Simulation summary

With PBEsol, we obtain for Sc4Al3N7 in R-3m (biaxially strained by +1% in the (0001) plane) an electron effective mass m* of 0.33 m_e.

Calculations on VWSe5 in Pmn21 (P = 2.5 GPa) with RPBE yield a largest atomic spin magnetic moment of 0.829 Bohr magnetons.

Calculations on Ba2ZrPbO6 in P4/mmm ((110)-plane biaxial strain: +1%, cell clamped out of plane) with HSE06@PBE yield a calculated E_g (direct) of 2.890 eV.

With PBE, we obtain for ordered Hf0.5Zr0.5O2 in P-4m2 (remark: without LO-TO splitting) a highest Γ-point phonon frequency of 647 1/cm.

Calculations on Co2Ni3Si10 in R-3m (biaxially strained by +1.6% in the (0001) plane) with GFN1-xTB (tight binding) yield an average volume per atom of 14.6 Å3/atom.

With r2SCAN+rVV10, we obtain for NiAs-type MoN (P = 5 GPa) an average volume per atom of 9.8 Å3/atom. When MoN (P63mc) at ambient pressure is measured, the volume is 10.01 Å³/atom (diffraction).

With PBEsol, we obtain for Cd4SnSiO8 in I-4 a calculated E_g (direct) of 0.964 eV.

Calculations on Tl3PBr6 in Fm-3m with B3LYP yield a calculated E_g (direct) of 1.637 eV.

Calculations on In2PSb in P3m1 with RPBE yield an average volume per atom of 32.7 Å3/atom.

Calculations on ordered Sc0.5In0.5N in Cm (-2.25% [010] uniaxial strain) with PBEsol yield a calculated E_g of 1.27 eV.

Calculations on ordered In0.2Ga0.8Sb in Cm with MS2 (remark: doubtful: it includes the strain energy of another functional's geometry) yield an E_f of -0.11 eV/atom.

Calculations on zinc-blende GaSb in F-43m with PBEsol yield a B_0 of 52 GPa. In the lab, it shows a bulk modulus of 56 GPa (zincblende).

Calculations on a sheet of Hf2SnS3Se3 with HSE06@PBE yield a calculated E_g of 1.30 eV.

Calculations on Zr2Ag in I4/mmm (-1% uniaxial strain along [100]) with LDA (VWN) yield a mean density of states in a window of roughly ±0.2 eV centred on E_F of 0.671 states/eV per atom and an average electron speed at the Fermi level of 4.002 10⁵ m/s.

Calculations on CoAl3 in P4/mmm with PBE yield a B_0 of 106 GPa.

With RPBE, we obtain for InGa2N3 in P3m1 a calculated E_g (direct) of 0.533 eV.

With PBE, we obtain for ScInO3 in R32 an electron effective mass m* of 0.35 m_e.

With GFN1-xTB (tight binding), we obtain for Pb4SSe2Te in Pmm2 (biaxially strained by -3% in the (001) plane) (remark: doubtful: it relaxed to a cell whose proportions differ from the given one's by over 8%) an energy difference ΔE with respect to the unstrained lattice of 3.646 meV atom⁻¹ and a mean in-plane stress (negative in compression) of -0.453 GPa.

Calculations on CrFeCoZn in F-43m with PBEsol yield a net spin moment of 1.67 Bohr magnetons per atom.

With SevenNet-0 (machine-learned potential), we obtain for CoNiGeSi in Pmn21 a B_0 of 162 GPa.

With MACE-MPA-0 (machine-learned potential), we obtain for InAlPCl in R3m (remark: doubtful: it includes the strain energy of another functional's geometry) an E_f of -0.57 eV/atom.

With PBEsol, we obtain for NaLiTa2O6 in R3 (remark: doubtful) a hole eff. mass (directional harmonic avg.) of 2.164 m_e.

With LDA, we obtain for Ge5Si9 in R3m (-0.75% uniaxial strain along [0001]) an average volume per atom of 20.6 Å3/atom.

With PET-OMAD-S (machine-learned potential), we obtain for La-123 (Ba2LaCu3O7) (P = 7.5 GPa) an average volume per atom of 12.8 Å3/atom.